compound; symmetry; case; method; remark; magnetic moment [μB/atom]; expt.
Fe6Cu3PdIr2; P4/mmm, #123; -; PBEsol; -; 1.25; -
Hf4ZrMn5; P4/mmm, #123; spins alternating (110) planes; v2-sregTM; -; 0.00; -
Co4Si; I4/m, #87; spins ferromagnetic; WC; -; 0.90; -
strontium ferromolybdate; P4/mmm, #123; -; PBEsol+SOC; -; 0.33; Sr2FeMoO6 (B-site ordered tetragonal double perovskite, I4/m): saturation moment per atom 0.38 μB (ceramic, 5 K, SQUID magnetometry)
Na2ScTiO4; P2/m, #10; on the lattice of Na2ScCrO4; optB88-vdW; -; 0.11; -
VCrIr6; P4/mmm; -; LDA; -; 0.15; -
Zr2TaMn3; P4/mmm, #123; +1.6% uniaxial strain along [001]; PBEsol+SOC; -; 0.16; -
Pt3Fe4; I4/mmm, #139; -; PBEsol; -; 1.75; -
MoTlOF2; P4/mmm, #123; -; vdW-DF-cx; doubtful; 0.00; -
MgLa2CoO6; R-3, #148; +0.8% uniaxial strain along [0001]; r2SCAN; -; 0.10; -
D022 VPt3; -; -1.2% biaxial strain in the (001) plane; r2SCAN; -; 0.26; unstrained VPt3 (I4/mmm): saturation moment per atom 0.025 μB (4.2 K, high-field magnetization to 150 kOe)
FeCoSi; Pnma; at 10 GPa; PBEsol; -; 0.18; -
RhNi3Cu4; I4/mmm, #139; at 5 GPa; r²SCAN+rVV10; -; 0.26; -
AgTlVF6; F-43m, #216; -; HSE06; -; 0.11; -
SrVSb2; R-3m, #166; -; revTPSS; -; 0.39; -
L12 PtNi3; Pm-3m, #221; -; r2SCAN; -; 0.70; saturation moment per atom 0.415 μB (Cu3Au type, 0 K, ordered state)
inverse Heusler Fe2CoGe; -; +2% biaxial strain in the (110) plane, other dimensions held; PBEsol; -; 1.27; unstrained Fe2CoGe (F-43m): saturation moment per atom 1.25 μB (polycrystal, 5 K, SQUID magnetometry at 5 T)
hexagonal Gd2O3; P-3m1; +1.5% biaxial strain in the (10-10) plane, other dimensions held; r2SCAN; -; 2.80; -
Ti3Co3RuAl; C2221, #20; -; EV93; -; 0.25; -
CrPtNi6; P4/mmm, #123; -; PBEsol; -; 0.00; -
FeCoGa; P63/mmc, #194; -; WC; -; 1.01; -
Tl2LiMnH6; P-3m1, #164; on the lattice of Cs2LiMnH6; MS-B86bl; -; 0.20; -
V6AlGa; P-4m2, #115; -; r2SCAN; -; 0.38; -
Fe5CoPd4; Cmmm, #65; -; PBEsol; -; 1.71; -
manganese(II) fluoride; P4/nbm, #125; -; r2SCAN; -; 0.00; -
cubic Heusler Mn3Ga; -; +2% biaxial strain in the (111) plane; LDA; -; 0.02; Mn3Ga (cubic D0_3, Fm-3m): saturation moment per atom 0.133 μB (film, 300 K, on V-buffered MgO, possible atomic disorder)
Co3GaAl2In; C2/m; -1.5% biaxial strain in the (001) plane; r2SCAN; -; 0.17; -
NbCr4Al3; P4/mmm, #123; -; PBEsol; -; 1.06; -
MnPdSeS3; Cm, #8; -; rev-vdW-DF2; -; 0.43; -
Mn4CoPd15; P4/mmm, #123; -; r2SCAN; -; 1.17; -
Co7Pt; P-6m2, #187; -; BEEF-vdW; -; 1.48; -
copper metavanadate; P-1, #2; -1% uniaxial strain along [001]; r2SCAN; -; 0.11; -